zinc-blende Sn0.5Ge0.5 / GFN1-xTB (tight binding) / volume: 28.3 Å³ per atom
AlScMgTe4 in #82 / DFT (r2SCAN) / volume: 34.9 Å³ per atom
HfW4Se10 in P-3m1 / r²SCAN+rVV10 / volume: 21.5 Å³ per atom
CoPt4Mo3 in #35 / DFT (r2SCAN) / volume: 14.8 Å³ per atom
In5Ga3Te4Se4 in P3m1 / HSE06+D3 / volume: 30.9 Å³ per atom
SrB2PtO6 in R-3 / DFT-LDA / volume: 11.1 Å³ per atom
Mn in #194 / DFT (PBEsol) / volume: 10.3 Å³ per atom [lab value: Mn (I-43m): volume = 12.20 Å³/atom (diffraction)]
AgSi2As3 in Cc / DFT (r2SCAN) / volume: 22.2 Å³ per atom